Calculated properties

At the revTPSS level, a neutral Ga monovacancy (V(Ga)) in triclinic ordered Ga0.25Al0.75As in P1 (32-atom supercell, referenced to the pure elements) (remark: doubtful: it includes the strain energy of another functional's geometry) shows an energy of formation of 3.70 eV.
Experimentally, GeSe (Pnma) has an electron affinity of 4.27 eV (ionisation energy less the band gap). At the HSE06@PBE level, an isolated sheet of orthorhombic GeSe (3 layers thick) shows an E_vac − E_CBM of 3.43 eV.
According to PBEsol, tetragonal VAu4(110) surface in I4/m (slab thickness = 4.6 Å) has a WF of 5.01 eV.
According to PBEsol, monoclinic CdZn3SO3 in Pm has an average distance d_avg from O to the 4 nearest atoms of 2.050 Å and an average distance d_avg from S to the 4 nearest atoms of 2.351 Å.
According to BLYP, tetragonal YScN2 in P4/mmm (remark: doubtful: it includes the strain energy of another functional's geometry) has a formation enthalpy of -1.77 eV atom⁻¹.
According to PBE+D3(BJ), 1T-TaS2 has a density of electronic states g(E) within roughly 0.4 eV on either side of the Fermi level of 0.434 states/eV per atom.
At the PBEsol level, a neutral N-on-C antisite in TiHfCN in R-3m (32-atom cell, from the pure elements) shows an energy of formation of -2.05 eV.
According to PET-OMAD-S (machine-learned potential), orthorhombic ordered Zr0.5Ti0.5Si in Pmn21 (remark: without LO-TO splitting) has an ω_max(Γ) of 427 cm^-1.
According to LDA, monoclinic AgCrSTe in Cm has a calculated bandgap of 0.00 eV.
At the PBE level, triclinic Ca4Zr4S11O in P1 shows a harmonic average of the effective mass of holes over crystal directions of 0.682 m₀ and an enthalpy of mixing ΔH_mix from the Pnma end members CaZrO3 and CaZrS3 of 34.03 meV atom⁻¹.
According to PBEsol, orthorhombic Nb4Zn2AgAl6Si3 in Pmm2 has a formation enthalpy of -0.31 eV atom⁻¹.
At the PBE level, orthorhombic ordered Ta0.5Nb0.5Bi(010) surface in Imm2 (slab thickness = 7.8 Å) shows a WF of 3.92 eV.
At the HSEsol level, a Fe atom occupying a Ga lattice site (Fe(Ga)) (site 1 of 2) in trigonal ordered Ga0.5Al0.5N in P3m1 (1 in every 8 substituted) shows a calculated largest gap near EF of 3.045 eV, a calculated energy gap between occupied and unoccupied states of 3.045 eV, a total magnetization of the cell of 5 μ_B and a largest on-site spin moment of 4.011 μ_B.
At the LDA level, In substituting for Sn in Sn2GeSiO8 in C2/m (1 in 6) shows a substitutional energy of 2.13 eV.
At the PW91 level, the (001) surface of InNbO4 in P2/c (7.8 Å film) shows an E_vac − E_CBM of 4.34 eV.
According to PBEsol, orthorhombic TiSiO4(110) surface in Imm2 (slab thickness = 4.9 Å) has an ionization energy of 6.19 eV.
According to PBE, monoclinic Ga6Al2AsP5Sb2 in Pm has an average distance d_avg from As to the 4 nearest atoms of 2.489 Å and an average distance d_avg from P to the 4 nearest atoms of 2.427 Å.
At the TPSS level, Ru substituting for Co in Fe7Co in Im-3m (1 in 4) shows a density of electronic states g(E) within roughly 0.4 eV on either side of the Fermi level of 0.806 states/eV per atom, a spin polarisation near the Fermi level of 23.76 %, a total magnetization of the cell of 70.38 μ_B and a largest on-site spin moment of 2.364 μ_B.
According to PBEsol, orthorhombic Y3As2P in Immm has a formation enthalpy of -1.61 eV atom⁻¹.
At the PBEsol level, a sheet of SnPt2S3Se3 shows a calculated largest gap near EF of 1.051 eV and a calculated energy gap between occupied and unoccupied states of 1.051 eV.
In the lab, undoped GeO2 (hexagonal, quartz type, P3121) shows a band gap of 6.6 eV. According to HSE06, Ga substituting for Ge in α-quartz GeO2 in P3121 (16.7% Ga) (remark: doubtful: the result may owe much to the strain of another method's geometry) has a calculated largest gap near EF of 3.110 eV, a calculated energy gap between occupied and unoccupied states of 1.664 eV and a largest on-site spin moment of 0.414 μ_B.
According to PET-OMat-S (machine-learned potential), the (110) surface of CoNi3B2 in Fmm2 (3.6 Å film) has a surface energy γ of 2.25 J m-2.
At the r2SCAN level, monoclinic TiTaAl4(100) surface in P2/m (slab thickness = 6.0 Å) (remark: doubtful: it includes the strain energy of another functional's geometry) shows a surface energy γ of 1.87 J m-2.
At the MACE-MPA-0 (machine-learned potential) level, Ru2Ni in P-3m1 shows a G_VRH of 132.8 GPa, an E_Hill of 337.8 GPa, a C11 of 508.0 GPa, a C12 of 172.1 GPa, a C13 of 120.1 GPa and a C33 of 402.1 GPa.